DFT results

LiClO4 [Pnma, no. 62] | r2SCAN | net magnetization: 0.00 μB per atom
CaNiGe [Pnma] | PBEsol | net magnetization: 0.00 μB per atom
hexagonal ZrO [P-62m, no. 189] | r2SCAN | net magnetization: 0.00 μB per atom
NaC4N3 [R-3c] | DD-r2SCANH | smallest vertical gap relative to the band gap Eg, both from DD-r2SCANH: 0.15 eV
Na2CN2 [C2/m, no. 12] | r2SCAN, of the electrons alone | optical birefringence: 0.318 | real part of the refractive index: 1.630
NbSe2Cl2 [P-1, no. 2] | vdW-DF-cx | net magnetization: 0.00 μB per atom
Zr3Bi2Sb [Cmcm, no. 63] | r2SCAN+rVV10 | formation enthalpy: -0.63 eV/atom
Ba2YTiO5(OH) [Cm] | r2SCAN | volume per atom: 13.7 Å^3/atom
YPtIn2 [Cmcm, no. 63] | r2SCAN | width of the photon-energy interval showing hyperbolic behaviour: 0.00 eV | CIE 1976 a,b chroma: 2 | lightness in CIE L*a*b* colour space: 78 | CIELAB a*: 2 | yellowness (b*): 2 | minimum plasma frequency over polarization directions: 3.32 eV
Sc3TeS3 [P6_3/m, no. 176] | a learned potential, on a structure that the potential relaxed and DFT didn't | volume of the MLFF-optimized structure without DFT optimization: 25.50 Å^3/atom | formation energy from a machine-learning potential on its own relaxed structure without DFT relaxation: -1.848 eV/atom | MLIP energy above competing phases (MLIP-relaxed structure, no DFT relaxation): 158 meV/atom
wurtzite CdO | HSE06 | volume per atom: 16.3 Å^3/atom [experiment: CdO (Fm-3m): volume 12.94 Å³/atom (diffraction)]
LiGeSbTe [Pmn2_1, no. 31] | HSE06 | formation enthalpy: -0.35 eV/atom